DFT results

Ag4Au4S3Se (No. 8) | PET-OMat-S+D3(BJ) (machine-learned potential) | volume: 22.2 Å3/atom
Cs6OTe2 (No. 225) | N12 | volume: 43.3 Å3/atom
TlSiS3 (P-31m), +1% biaxial strain in the (0001) plane | HSE06+D3(BJ) | volume: 21.7 Å3/atom
KAgSe (P63/mmc) | DFT (PBEsol) | volume: 26.6 Å3/atom; vs expt.: KAgSe (P4/nmm): volume = 25.84 Å³/atom (diffraction)
AuH2Li (No. 166) | mBEEF | volume: 10.6 Å3/atom
AlAs2B (No. 115), -0.8% uniaxial strain along [001] | PET-OMat-S (machine-learned potential) | volume: 18.5 Å3/atom
Ti4ZnInO2 (P-6m2) | rVV10+U | volume: 14.4 Å3/atom
AlB2-type B2Y (No. 191) | MACE-MPA-0 (machine-learned potential) | volume: 11.9 Å3/atom; vs expt.: volume = 11.98 Å³/atom (diffraction)
Al3As3GaSb (No. 156), -2.4% biaxial strain in the (0001) plane | MS2 | volume: 23.6 Å3/atom
CHf2 (No. 227) | DFT (PBEsol) | volume: 16.1 Å3/atom
ordered BeSe0.4Te0.6 (No. 119), at 3 GPa | hybrid DFT (HSE06) | volume: 19.3 Å3/atom
CdMgS4Zn2 (No. 82) | mBEEF | volume: 22.0 Å3/atom